With MACE-MPA-0 (machine-learned potential), we obtain for TaTiCo6 (space group Pmm2) a shear modulus (Hill average) of 67.72 GPa, a Young's modulus (Hill average) of 182.3 GPa, a Poisson's ratio (Hill average) of 0.346, a longitudinal speed of sound in a polycrystal of 5.354 km/s, a transverse speed of sound in a polycrystal of 2.595 km/s and an elastic Debye temperature of 379.0 K. Calculations on K2InH5 (space group P4/mmm) with DFT-LDA yield a shear modulus (Hill average) of 12.65 GPa, a Young's modulus (Hill average) of 31.55 GPa, an elastic constant C11 of 39.09 GPa, an elastic constant C12 of 1.44 GPa and an elastic constant C13 of 11.80 GPa. Calculations on ordered Sn1.5Si0.5C (space group P1) (under an applied pressure of 5 GPa) with SCAN yield a computed band gap of 0.00 eV. With GGA-PBEsol, we obtain for Zn2OS (space group Pmmn) a mean electron mass of 0.21 m_e. With TASK, we obtain for GeBi2Te4 (space group R-3m) (under biaxial strain of +2% in the (10-10) plane) a mean electron mass of 0.18 m_e. With PBEsol+D3(BJ), we obtain for ordered LiMg0.5Cd0.5As (space group P-4m2) a volume of 18.9 Å³/atom. With RPA@r2SCAN, we obtain for AgScPt2Ga2 (space group P-3m1) an energy of formation of -0.75 eV/atom. With SevenNet-0 (machine-learned potential), we obtain for Ti4N3 (space group I4/mmm) a lowest optical phonon at the zone centre (negative if imaginary) of 184.8 cm⁻¹. Calculations on MnIrZn4 (space group C2/m) with GGA-PBEsol yield a lattice constant a of 8.935 Å, a lattice constant b of 4.204 Å, a lattice constant c of 5.286 Å, a density of 10.54 g/cm³, a mean distance to the nearest neighbour of 2.476 Å and a β of the conventional cell of 126.2 °. Calculations on Sc4Ni3In (space group R-3m) with AM05 yield a density of states within about 0.2 eV of the Fermi level of 0.658 states/eV per atom. With HSE, we obtain for FeB-type HfSi a bulk modulus of 159 GPa. With HSEsol, we obtain for InGa4AlSb6 (space group Pmm2) a computed smallest direct gap of 0.716 eV and a median energy of the optical transitions of 3.725 eV. Calculations on InF3 (space group R-3c) (under biaxial strain of +1.5% in the (0001) plane) with DFT-LDA yield a volume of 13.7 Å³/atom. Experimentally, unstrained InF3 (R-3c) has a volume of 15.19 Å³/atom (diffraction). Calculations on Co2As (space group I4/mmm) with HSEsol yield a computed band gap of 0.00 eV. Calculations on NbV4Rh (space group F-43m) (uniaxially strained by +3% along [001]) with PET-MAD-S 1.6 (machine-learned potential) yield a volume of 14.2 Å³/atom. Calculations on ZnAl2Se4 (space group R-3m) with DD-r2SCANH yield a computed smallest direct gap of 2.569 eV. Measurements on ZnAl2Se4 (I-4) find a band gap of 3.52 eV (at 13 K, by optical spectroscopy, on a single crystal). With r²SCAN, we obtain for Zn6S5Se (space group P31m) an energy of formation of -0.95 eV/atom. Calculations on Sr2CuH6 (space group P-3m1) with r²SCAN (remark: without LO-TO splitting) yield a top optical phonon of 1260 cm-1. Calculations on Ba3Sr2CaO6 (space group C2) with rMS-RPBEl (remark: doubtful) yield a mean electron mass of 0.55 m_e. With DD-r2SCANH, we obtain for C6H12As2O8 (space group P-1) a computed band gap of 5.15 eV. Calculations on Ta4V3CrFe4 (space group P2/m) with GGA-PBEsol yield a density of states within about 0.4 eV of the Fermi level of 1.230 states/eV per atom, a shear modulus (Hill average) of 91.58 GPa, a Young's modulus (Hill average) of 245.3 GPa, a Poisson's ratio (Hill average) of 0.339, a longitudinal speed of sound in a polycrystal of 5.595 km/s and a transverse speed of sound in a polycrystal of 2.760 km/s. With r2SCAN+rVV10, we obtain for CaMn2O3 (space group Cmmm) (at the lattice parameters of CaCu2O3) a net moment of 1.21 μB/atom. With GGA-PBEsol, we obtain for TiTa5Ge3 (space group R3) a volume of 17.5 Å³/atom. With GGA-PBEsol, we obtain for ordered LaP2O4Br0.5Cl0.5 (space group I4/mmm) a computed band gap of 0.00 eV. With PET-OMat-S (machine-learned potential), we obtain for Ta4MnRu (space group Pmmn) a volume of 16.2 Å³/atom. With r2SCAN+D3(BJ), we obtain for C10H20MgO12 (space group P-1) (remark: doubtful) a hole mass (harmonic mean over directions) of 4.361 m_e. Calculations on BaSrPb2Zn2N4 (space group Amm2) with revTPSS yield a hole mass (harmonic mean over directions) of 0.264 m_e. Calculations on Co3Ni5 (space group Pmm2) with HSE yield a density of states within about 0.2 eV of the Fermi level of 0.235 states/eV per atom, a spin polarisation near the Fermi level of -6.04 % and a largest spin moment on one atom of 2.250 μB. Calculations on TiNi4Zn2Ge (space group P4/mmm) (P4/mmm order with 100% unlike pairs) with r2SCAN+rVV10 yield a density of states within about 0.4 eV of the Fermi level of 0.621 states/eV per atom. With HSE, we obtain for RbZnAuTe2 (space group Cmme) a computed band gap of 2.17 eV. With rVV10, we obtain for Ta4HfSSe9 (space group R3m) an energy of formation of -0.83 eV/atom. Calculations on BaZrNi2Sb2 (space group R3m) with r²SCAN yield a computed band gap of 0.00 eV.